DFT results

[SCC-DFTB (tight binding)] β-tin Si [I41/amd]: mean density of states in a window of roughly ±0.2 eV centred on EF = 0.405 states/eV per atom, mean Fermi velocity ⟨vF⟩ = 10.79 10⁵ m/s
[revPBE] YGaAlN3 [Cm]: atomic volume = 13.4 Å³/atom
[PBEsol] InScZnO4 [R3m], neutral Zn vacancy (VZn), 49-atom cell: mean outward NN displacement Δr around the defect = 0.335 Å, maximum change in position of a host atom = 0.432 Å
[r2SCAN] MoO3-II, atomically thin sheet, 1 layer: CBM effective mass = 0.66 m_e
[revPBE] MnP-type NiSi(100) surface, 7.8 Å film (remark: doubtful: it includes the strain energy of another functional's geometry): surface formation energy = 1.93 J m-2
[LDA] Ag3Zn [C2/m]: separation of the closest pair of atoms = 2.688 Å
[TPSS] BeAlCo2 [Fm-3m] (remark: doubtful): mean density of states in a window of roughly ±0.4 eV centred on EF = 0.498 states/eV per atom
[SCAN] SnGe3 [P-4m2], neutral Li at an interstitial site (Li_i), 32-atom cell: mean density of states in a window of roughly ±0.4 eV centred on EF = 0.119 states/eV per atom
[SevenNet-l3i5+D3(BJ) (machine-learned potential)] B1 SrS: atomic volume = 26.9 Å³/atom [expt.: volume 27.14 Å³/atom (diffraction)]
[PBEsol] Sn2GeSi [R3m]: mean density of states in a window of roughly ±0.4 eV centred on EF = 0.194 states/eV per atom
[PBEsol] β-Sn [I41/amd], Pb substituting for Sn, 6.25% Pb: a-axis lattice constant = 5.872 Å, lattice parameter c = 3.158 Å, average distance from the dopant site to its 6 nearest neighbors = 3.147 Å, volume change per atom = 1.305 %
[r2SCAN] orthorhombic perovskite SrHfO3(001) surface [Pnma], 5.7 Å film: surface formation energy = 1.32 J m-2